First-principles data

At the DFT (PBE) level, Pb2GeSn (space group No. 187) shows a density of states within about 0.2 eV of the Fermi level of 0.488 states/eV per atom.
According to DFT (PBE), SnSi5C6 (space group P3m1) has a lowest optical phonon at the zone centre (negative if imaginary) of 93.69 cm⁻¹.
At the HSE06@PBE level, Y2InN3 (space group No. 164) (+2% axial strain along [0001] at fixed cross-section) shows a calculated smallest direct gap of 1.899 eV.
At the r2SCAN meta-GGA level, YScO3 (space group No. 10) (lattice fixed to that of LaScO3) shows a calculated smallest direct gap of 3.933 eV.
At the DFT-LDA level, CrTiCN (space group No. 8) (biaxially strained by +0.75% in the (001) plane) shows a density of states within about 0.4 eV of the Fermi level of 0.503 states/eV per atom and a largest spin moment on one atom of 1.317 μB.
According to r2SCAN meta-GGA, RuPtCu2Al8 (space group No. 21) (under biaxial strain of -2.25% in the (001) plane, other dimensions fixed) has a mean distance to the nearest neighbour of 2.498 Å, a shortest distance from Al to its first shell of neighbours of 2.517 Å and a longest distance from Al to its first shell of neighbours of 3.262 Å.
According to MACE-MPA-0 (machine-learned potential), GaNbC2 (space group No. 160) has a shear modulus (Hill average) of 35.33 GPa, a Young's modulus (Hill average) of 94.99 GPa, an elastic constant C11 of 184.6 GPa, an elastic constant C12 of 92.17 GPa, an elastic constant C13 of 75.89 GPa and an elastic constant C33 of 106.0 GPa.
At the PET-MAD-S 1.6 (machine-learned potential) level, Pt4GeSn (space group P-6m2) shows an energy of formation of -0.29 eV per atom.
According to HSE06@PBE, BaSrZr2O6 (space group No. 123) (external pressure of 3 GPa) has a calculated smallest direct gap of 5.465 eV.
According to DFT (PBE), Cu (space group Fm-3m) (+1.6% biaxial strain in the (001) plane) has a calculated band gap of 0.00 eV. Experiment gives unstrained Cu (Fm-3m) a band gap of 0 eV (a metal, no gap).
According to DFT (PBEsol), LaScTa2O8 (space group No. 8) (uniaxial strain ∥ [001]: +1.5%) has an energy relative to the unstrained cell of 1.003 meV/atom and a uniaxial stress, positive in tension of 1.817 GPa.
At the HSE03 level, RbAgI2 (space group No. 164) shows a calculated band gap of 3.08 eV.
At the PET-OMAD-S (machine-learned potential) level, W3Mo5 (space group No. 5) (biaxially strained by +2.4% in the (001) plane) shows an energy relative to the unstrained cell of 21.42 meV/atom and a mean in-plane stress, positive in tension of 9.186 GPa.
According to HSE03, LaBiFe2O6 (space group No. 146) (AFM, alternating (0001) planes) has a calculated smallest direct gap of 2.915 eV and a largest spin moment on one atom of 4.111 μB. Experimentally, LaBiFe2O6 (orthorhombic perovskite, Pnma) has a band gap of 2.17 eV (ceramic, UV-Vis-NIR diffuse reflectance).
According to MACE-MPA-0 (machine-learned potential), Ru4HgPb (space group No. 187) has a lowest optical phonon at the zone centre (negative if imaginary) of -63.21 cm⁻¹.
At the DFT (PBEsol) level, SnGeTe2 (space group No. 74) shows an energy relative to the R-3m order of 13.04 meV/atom.
At the rVV10 level, Ga2AlB2N5 (space group No. 44) (biaxially strained by -2.4% in the (001) plane) shows an energy relative to the unstrained cell of 14.08 meV/atom and a mean in-plane stress, positive in tension of -10.70 GPa.
At the DFT (PBEsol) level, AgAl3 (space group No. 221) (lattice fixed to that of CuAl3) shows a density of states within about 0.2 eV of the Fermi level of 0.333 states/eV per atom, a mean Fermi velocity of 12.55 10⁵ m/s, a shear modulus (Hill average) of 41.10 GPa, a Young's modulus (Hill average) of 112.7 GPa, an elastic constant C11 of 226.5 GPa and an elastic constant C12 of 105.0 GPa.
At the PET-OMAD-S (machine-learned potential) level, W3Mo2 (space group I4/mmm) shows a volume of 15.6 Å³ per atom.
At the r2SCAN+rVV10 level, Hf3S4Se2 (space group No. 164) (P-3m1 atomic arrangement with 17% mixed pairs) (remark: doubtful: it includes the strain energy of another functional's geometry) shows an energy of formation of -1.77 eV per atom.
According to PBE+D3(BJ), HfZrS4 (space group No. 10) (biaxially strained by +1% in the (100) plane) (remark: doubtful) has a mean electron mass of 0.60 electron masses.
According to MEAM (force field), Pt7Ni (space group No. 10) has a shear modulus (Hill average) of 68.44 GPa, a Young's modulus (Hill average) of 189.7 GPa, a Poisson's ratio (Hill average) of 0.386, a longitudinal speed of sound in a polycrystal of 4.258 km/s, a transverse speed of sound in a polycrystal of 1.838 km/s and an elastic Debye temperature of 253.0 K.
According to WC, polar orthorhombic HfO2 (space group No. 29) (biaxially strained by +1.6% in the (010) plane) has a hole mass (harmonic mean over directions) of 2.101 m_e, an energy relative to the unstrained cell of 6.917 meV/atom and a mean in-plane stress, positive in tension of 6.106 GPa.
According to DFT (PBEsol), Si2GeSn (space group No. 160) has a density of states within about 0.2 eV of the Fermi level of 0.072 states/eV per atom.